DFT results

crystal  symmetry  method  volume [Å³ per atom]  measured
Pt9Cu2Au  P4/mmm, no. 123  DFT-r2SCAN  14.9  -
Sr2Ni3CuSb4  P-4m2, no. 115  DFT-r2SCAN  21.0  -
HoInSe2  R-3m, no. 166  r2SCAN+rVV10  27.6  -
Fr2OsBrClF4  Fmm2, no. 42  DFT-r2SCAN  25.4  -
SmMn4Co8  I4/mmm, no. 139  DFT-r2SCAN  13.2  -
Mg14ZnVO16  P4/mmm, no. 123  r2SCAN+U  9.4  -
HgS  P6_3/m, no. 176  r2SCAN+rVV10  30.7  HgS (F-43m): volume = 25.05 Å³/atom (diffraction)
Na2SrV4O12  P4/nbm, no. 125  DFT-r2SCAN  14.6  volume = 14.77 Å³/atom (diffraction)
AuSCl5  P2_1/c, no. 14  r2SCAN+rVV10  26.5  -
Pd13Zn3  Amm2  DFT-r2SCAN  14.6  -
Sr2RhPtN  P4/mmm, no. 123  DFT-r2SCAN  21.3  -
Fe10O9F11  P1, no. 1  r2SCAN+U  11.1  -
YGe2TaO8  I-4m2, no. 119  DFT-r2SCAN  11.9  -
Nb6Ni7 mu phase  -  DFT-r2SCAN  13.7  -
V2RhGa  I4/mmm, no. 139  DFT-r2SCAN  13.4  -
Cs2ReI6  Fm-3m  r2SCAN+rVV10  41.1  -
YZnAl2  Cmcm, no. 63  DFT-r2SCAN  19.1  -
AsP3  Pm, no. 6  r2SCAN+rVV10  21.1  -
Y4IrAg3  P4/mmm, no. 123  DFT-r2SCAN  22.8  -
Sr2Au4GaSi3  P-4m2, no. 115  DFT-r2SCAN  20.2  -
Ca2LaNi  Cmcm, no. 63  DFT-r2SCAN  31.4  -
Sr2AuGa5  Cmcm, no. 63  DFT-r2SCAN  22.2  -
LaRuSbO6  P312  DFT-r2SCAN  13.9  -
Mo3S7Cl4  P2_1/c, no. 14  r2SCAN+rVV10  23.6  volume = 23.80 Å³/atom (diffraction)